- L10 NiZn, (001)-plane biaxial strain: +3%: PET-MAD-S 1.6 (machine-learned potential) average volume per atom 11.6 Å^3/atom; vs experiment: unstrained NiZn (P4/mmm): volume = 12.19 Å³/atom (diffraction)
- Hg in P6/mmm: optB88-vdW average volume per atom 29.4 Å^3/atom; vs experiment: Hg (P21/c): volume = 45.13 Å³/atom (diffraction)
- Ru4Pt in P-3m1, #164, (0001)-plane biaxial strain: -3%: r2SCAN average volume per atom 13.4 Å^3/atom
- CsKAu2 in P4/mmm: PET-OMat-S (machine-learned potential) average volume per atom 36.6 Å^3/atom
- LaRu3Si2 in P6/mmm, #191, (0001)-plane biaxial strain: -2.4%: LDA average volume per atom 15.7 Å^3/atom; vs experiment: unstrained LaRu3Si2 (P63/m): volume = 16.55 Å³/atom (diffraction)
- rock-salt sodium bromide in Fm-3m, #225, +3% uniaxial deformation along [001]: PBEsol+D3(BJ) average volume per atom 25.1 Å^3/atom; vs experiment: unstrained NaBr (Fm-3m): volume = 26.64 Å³/atom (diffraction)
- PtNiCu3 in R3m, #160, (0001)-plane biaxial strain: +3%: PET-OMat-S (machine-learned potential) average volume per atom 13.1 Å^3/atom
- cubic perovskite lanthanum aluminium oxide: PBE average volume per atom 11.1 Å^3/atom; vs experiment: volume = 11.08 Å³/atom (diffraction)
- MnZn in Pm-3m, #221: r2SCAN (remark: doubtful) average volume per atom 14.4 Å^3/atom; vs experiment: volume = 14.47 Å³/atom (diffraction)
- MoSn2 in P6222, #180, (0001)-plane biaxial strain: +0.8%: PBEsol average volume per atom 19.3 Å^3/atom
- 3C-aluminium nitride, +1% uniaxial deformation along [001]: MEAM (force field) average volume per atom 10.4 Å^3/atom; vs experiment: unstrained AlN (P63mc): volume = 10.43 Å³/atom (diffraction)
- NaCl-type vanadium monohydride: LAK average volume per atom 7.8 Å^3/atom
- RuCu9Al2 in P-3m1, #164, under 5 GPa pressure: SevenNet-0 (machine-learned potential) average volume per atom 12.1 Å^3/atom
- K2TaNbSe6 in Fm-3m, at 4 GPa: MACE-MPA-0 (machine-learned potential) average volume per atom 25.4 Å^3/atom
- ordered LiTa0.5Nb0.5O3 in R3, #146, under 2.5 GPa pressure: PBE average volume per atom 11.2 Å^3/atom
- Ce3ZrO8 in P4/mmm: PBE+U average volume per atom 13.2 Å^3/atom
- ordered Mg0.5Zn0.5O in P3m1, #156, P3m1-ordered, unlike-pair fraction 33%: PBEsol average volume per atom 11.8 Å^3/atom
- ordered In0.5Ga0.25Al0.25N in Pm, #6, +2% uniaxial deformation along [010]: LDA average volume per atom 13.1 Å^3/atom
- TiNb2N3 in C2/c, #15: r2SCAN average volume per atom 10.4 Å^3/atom
- Zn6WO8 in Fm-3m, #225, under 6 GPa pressure: r2SCAN+rVV10 average volume per atom 10.3 Å^3/atom
- ordered Hg0.5Zn0.5S0.5Te0.5 in R3m, #160, under 2 GPa pressure: PBE average volume per atom 27.0 Å^3/atom
- Nb2W2Mo in C2/m, #12: PET-OMAD-S (machine-learned potential) average volume per atom 16.3 Å^3/atom
- InGaTe2 in R-3m: PBEsol average volume per atom 26.8 Å^3/atom
- ordered Sn0.5Si0.5O2 in C2, #5, -1% uniaxial deformation along [001]: PBE average volume per atom 18.6 Å^3/atom
- NbO2 (niobium(IV) oxide) in C2/m, #12, (100)-plane biaxial strain: -1.2%: WC average volume per atom 13.3 Å^3/atom; vs experiment: unstrained NbO2 (I41/a): volume = 11.71 Å³/atom (diffraction)
- TiS in Fm-3m: SevenNet-0 (machine-learned potential) average volume per atom 15.4 Å^3/atom; vs experiment: TiS (R-3m): volume = 14.86 Å³/atom (diffraction)
- Al6AsSb5 in Pm: PBEsol average volume per atom 28.2 Å^3/atom
- YScAlN3 in C2/m, at 6 GPa: PET-OMAD-S (machine-learned potential) average volume per atom 11.1 Å^3/atom
- InGaSe2 in R3m: rVV10 average volume per atom 28.0 Å^3/atom
- ordered Sn0.75Si0.25 in P-4m2, #115, (100)-plane biaxial strain: -1.5%: PET-OMAD-S (machine-learned potential) average volume per atom 30.1 Å^3/atom
- WSe3 (tungsten triselenide) in P4/ncc, #130: PBEsol average volume per atom 28.5 Å^3/atom
- GeSc4Te7 in P-3m1: vdW-DF-cx average volume per atom 28.7 Å^3/atom